DFT results

We ran HSE06 on ZnAl2O4 spinel (Fd-3m) (+2.4% biaxial strain in the (111) plane) and found that its computed E_gap is 5.43 eV.

We ran HSE06 on TiNi4Zn2Ge (P4/mmm) and found that its computed E_gap is 0.00 eV.

When Cs2KVBr6 (Fm-3m) (in the Cs2KVCl6 lattice) is calculated with PBEsol, the computed E_gap is 0.00 eV.

We ran HSE06 on CsTaCl6 (R-3) and found that its computed E_gap is 3.51 eV.

When Au8SF6 (R-3) is calculated with HSE12s, the computed E_gap is 0.74 eV.

When TaV2Ni6Hg3 (Cmmm) is calculated with r2SCAN+rVV10, the computed E_gap is 0.00 eV.

We ran B1WC on AgHg2GaSe2S2 (P1) and found that its computed E_gap is 0.87 eV.

When LiCuAg2Cl4 (Pmm2) is calculated with HSE06, the computed E_gap is 2.47 eV.

We ran vdW-DF-cx on TaSe5 (Cmcm) (at 3 GPa) and found that its computed E_gap is 0.00 eV.

We ran LDA on Y4SnPTe2 (Cmmm) (P2/m order with 62% unlike pairs) and found that its computed E_gap is 0.00 eV.

We ran GW (G0W0@HSE06) on Cs2TiI3Cl3 (Fmm2) and found that its computed E_gap is 3.23 eV.

We ran PBEsol+DMFT on B20-type MnGe (+3% axial strain along [001] at fixed cross-section) and found that its computed E_gap is 0.00 eV. As measured, unstrained MnGe (P213) has a band gap of 0 eV (a metal, no gap).

When Ga2Al2B3P7 (R3m) is calculated with r2SCAN, the computed E_gap is 0.83 eV.

When HfSn4Se10 (P-3m1) (uniaxially strained by -1.5% along [1-100]) is calculated with EV93, the computed E_gap is 0.70 eV.

When ordered SrPb2O2Br0.5Cl1.5 (P1) (-3% biaxial strain parallel to (001)) is calculated with r2SCAN, the computed E_gap is 2.53 eV.

We ran HSE06 on Cu2ZnGeS4 (Ama2) (-2% biaxial strain parallel to (001)) (remark: doubtful: the cell may not be fully relaxed) and found that its computed E_gap is 1.53 eV. When unstrained Cu2ZnGeS4 (Pmn21) is measured, the band gap is 2.02 eV (300 K, polarized absorption).

We ran PBEsol on Sr2UCu2S5 (C2/m) (shear strain of +4.5% between the [001] and [010] directions) and found that its computed E_gap is 0.00 eV.

When TiPt2S2Se4 (P-3m1) is calculated with vdW-DF-cx, the computed E_gap is 0.00 eV.

When WMo2Se6 (P-6m2) is calculated with LDA, the computed E_gap is 0.95 eV.

We ran rSCAN on MnCu4Cd5 (P4/mmm) and found that its computed E_gap is 0.00 eV.

When CsBaP (P4/nmm) is calculated with r2SCAN, the computed E_gap is 1.40 eV.

When Cd6S5Se (P31m) is calculated with r2SCAN, the computed E_gap is 1.51 eV.

We ran SCAN on TaPt2Ni (Pmmn) and found that its computed E_gap is 0.00 eV.

When CH2ClI (Pna21) is calculated with r2SCAN+D3(BJ), the computed E_gap is 3.77 eV.